How well do first-principles methods describe B2 ThTe?

### Volume
| source | value | notes |
|---|---|---|
| PBE | 28.6 Å³/atom | calculated |
| r²SCAN+rVV10 | 28.43 Å³/atom | calculated |
| the RPA on the volume (on r²SCAN's orbitals) | 28.26 Å³/atom | calculated |
| r2SCAN | 28.83 Å³/atom | calculated |
| PBEsol | 27.44 Å³/atom | calculated |
| lab | 28.02 Å³/atom | diffraction |
| lab | 27.96 Å³/atom | diffraction |
| lab | 28.27 Å³/atom | diffraction |

### Bulk modulus
| source | value | notes |
|---|---|---|
| r2SCAN | 87 GPa | calculated |
| the RPA on the bulk modulus (on r²SCAN's orbitals) | 97 GPa | calculated |
| r²SCAN+rVV10 | 91 GPa | calculated |
| lab | 102 GPa | high-pressure X-ray diffraction |

### Density
| source | value | notes |
|---|---|---|
| r²SCAN+rVV10 | 10.5 g/cm³ | calculated |
| derived from the RPA on the volume (on r²SCAN's orbitals) | 10.57 g/cm³ | calculated |
| PBEsol | 10.88 g/cm³ | calculated |
| r2SCAN | 10.36 g/cm³ | calculated |
| PBE | 10.44 g/cm³ | calculated |
| lab | 10.65 g/cm³ | CsCl type, X-ray density |
| lab | 10.63 g/cm³ | CsCl type, X-ray density |
| lab | 10.61 g/cm³ | CsCl type, X-ray density |